DFT results

Experimentally, undoped GdAlO3 (Pnma) has an optical gap of 7.08 eV (host exciton energy). DFT (PBEsol) gives a neutral oxygen vacancy (V$_{\mathrm{O}}$) (5-fold site) in GdAlO$_{3}$ [Imma] (40-atom supercell) a calculated width of the largest electronic gap close to E$_{F}$ of 2.267 eV and a calculated occupied-unoccupied gap of 0.570 eV. HISS gives a lead atom occupying a thallium lattice site (Pb$_{\mathrm{Tl}}$) in CsHgTlCl$_{6}$ [P312] (1/6 substitution) a calculated width of the largest electronic gap close to E$_{F}$ of 1.671 eV, a calculated occupied-unoccupied gap of 1.153 eV, a net magnetic moment of the simulation cell (spin only) of 1 Bohr magnetons and a highest spin moment of any atom of 0.237 Bohr magnetons. HSE06 hybrid DFT gives a neutral lutetium vacancy (V$_{\mathrm{Lu}}$) in LuF$_{3}$ [Pm$\bar{3}$m] (32-atom supercell) a calculated width of the largest electronic gap close to E$_{F}$ of 4.524 eV, a calculated occupied-unoccupied gap of 3.912 eV, a net magnetic moment of the simulation cell (spin only) of 3 Bohr magnetons and a highest spin moment of any atom of 0.486 Bohr magnetons. HSE06 hybrid DFT predicts that a neutral zirconium vacancy (V$_{\mathrm{Zr}}$) (8-fold site) in Zr$_{3}$PbO$_{8}$ [I$\bar{4}$2m] (24-atom supercell) has a calculated width of the largest electronic gap close to E$_{F}$ of 1.954 eV, a calculated occupied-unoccupied gap of 1.954 eV, a net magnetic moment of the simulation cell (spin only) of 4 Bohr magnetons and a highest spin moment of any atom of 0.834 Bohr magnetons. HSE06+SOC predicts that a tellurium atom occupying an iodine lattice site (Te$_{\mathrm{I}}$) in TlBr$_{2}$I [P6$_{3}$/mmc] (1/8 substitution) (remark: doubtful: differences from other cells or methods may come from unequal k-meshes, smearings or other settings) has a calculated width of the largest electronic gap close to E$_{F}$ of 1.586 eV and a calculated occupied-unoccupied gap of 1.586 eV. HSE06 hybrid DFT predicts that Ga3Al4N7 [R-3m] has a calculated width of the largest electronic gap close to E$_{F}$ of 4.029 eV and a calculated occupied-unoccupied gap of 4.029 eV. DD-RSH-CAM gives Ba$_{2}$MgAs$_{2}$ [Cmc2$_{1}$] a calculated width of the largest electronic gap close to E$_{F}$ of 1.532 eV and a calculated occupied-unoccupied gap of 1.532 eV. In experiments on Cs2NaFeCl6 (Fm-3m), the optical gap is 2.1 eV (roughly, at room temperature, by optical absorption and photoluminescence, on a single crystal) and the ordered moment is 3.4 μB (for Fe, 1.5 K, neutron powder diffraction). HSE06 hybrid DFT predicts that Cs$_{2}$NaFeCl$_{6}$ [I4/mmm] has a calculated width of the largest electronic gap close to E$_{F}$ of 3.115 eV, a calculated occupied-unoccupied gap of 3.115 eV and a highest spin moment of any atom of 4.197 Bohr magnetons. DD-r2SCANH predicts that Rb$_{2}$LaBiSe$_{4}$ [P2/m] (remark: doubtful: the result may have an error that comes from the set-up or the analysis) has a calculated width of the largest electronic gap close to E$_{F}$ of 2.770 eV and a calculated occupied-unoccupied gap of 2.770 eV. HSE06 hybrid DFT gives a neutral phosphorus vacancy (V$_{\mathrm{P}}$) (site 2 of 2) in Sr$_{4}$P$_{2}$ClBr [P2/m] (32-atom supercell) a calculated width of the largest electronic gap close to E$_{F}$ of 1.051 eV and a calculated occupied-unoccupied gap of 0.000 eV. B3LYP gives hexagonal YH$_{3}$O$_{3}$ [P6$_{3}$/m] a calculated width of the largest electronic gap close to E$_{F}$ of 5.939 eV and a calculated occupied-unoccupied gap of 5.939 eV. Measurements on undoped BN (phase not stated) find a band gap of 6.0 eV. ωB97X predicts that a selenium atom occupying a boron lattice site (Se$_{\mathrm{B}}$) in w-BN [P6$_{3}$mc] (1/24 substitution) has a calculated width of the largest electronic gap close to E$_{F}$ of 1.854 eV, a calculated occupied-unoccupied gap of 0.000 eV, a net magnetic moment of the simulation cell (spin only) of 1 Bohr magnetons and a highest spin moment of any atom of 0.398 Bohr magnetons. HSE03 gives Ga$_{5}$Al$_{3}$Sb$_{8}$ [Cmm2] a calculated width of the largest electronic gap close to E$_{F}$ of 0.906 eV and a calculated occupied-unoccupied gap of 0.906 eV. TASK gives Ag substituting for Zn in CdHgZn2S4 [P-42m] (1 in 8) a calculated width of the largest electronic gap close to E$_{F}$ of 1.973 eV and a calculated occupied-unoccupied gap of 0.000 eV. MVS predicts that Al$_{2}$S$_{2}$Se [I4$_{1}$md] has a calculated width of the largest electronic gap close to E$_{F}$ of 3.745 eV and a calculated occupied-unoccupied gap of 3.745 eV. DFT-LDA gives CsGeO$_{6}$I [P312] a calculated width of the largest electronic gap close to E$_{F}$ of 2.761 eV and a calculated occupied-unoccupied gap of 2.761 eV. r2SCANh predicts that Zn4Se3Te [Pmm2] has a calculated width of the largest electronic gap close to E$_{F}$ of 2.204 eV and a calculated occupied-unoccupied gap of 2.204 eV. HSE06 hybrid DFT predicts that a copper atom occupying a cadmium lattice site (Cu$_{\mathrm{Cd}}$) (site 1 of 2) in Cd$_{2}$ZnTe$_{3}$ [Cc] (1/12 substitution) has a calculated width of the largest electronic gap close to E$_{F}$ of 1.598 eV and a calculated occupied-unoccupied gap of 0.000 eV. GW (G₀W₀@r2SCAN) predicts that a neutral sulfur vacancy (V$_{\mathrm{S}}$) in Ga$_{2}$SSe$_{2}$ [Cm] (30-atom supercell) (remark: doubtful) has a calculated width of the largest electronic gap close to E$_{F}$ of 0.837 eV. HSE06 hybrid DFT predicts that Mg$_{2}$CdZnTe$_{4}$ [Cm] has a calculated width of the largest electronic gap close to E$_{F}$ of 2.355 eV and a calculated occupied-unoccupied gap of 2.355 eV. DD-r2SCANH gives a neutral O vacancy in KLuO2 [R-3m] (28-atom cell) a calculated width of the largest electronic gap close to E$_{F}$ of 3.730 eV and a calculated occupied-unoccupied gap of 2.930 eV. HSE06 hybrid DFT predicts that a neutral phosphorus vacancy (V$_{\mathrm{P}}$) (site 1 of 6) in In$_{2}$Ga$_{5}$P$_{6}$As [P1] (42-atom supercell) has a calculated width of the largest electronic gap close to E$_{F}$ of 0.626 eV and a calculated occupied-unoccupied gap of 0.000 eV. HSE06 hybrid DFT predicts that a mercury atom occupying a zinc lattice site (Hg$_{\mathrm{Zn}}$) (site 2 of 2) in Ba$_{2}$Zn$_{2}$PAsO [Cm] (1/8 substitution) has a calculated width of the largest electronic gap close to E$_{F}$ of 1.459 eV and a calculated occupied-unoccupied gap of 1.459 eV. B3LYP gives an aluminum atom occupying an indium lattice site (Al$_{\mathrm{In}}$) in InGa$_{3}$As$_{2}$Sb$_{2}$ [C2] (1/4 substitution) a calculated width of the largest electronic gap close to E$_{F}$ of 0.975 eV and a calculated occupied-unoccupied gap of 0.975 eV.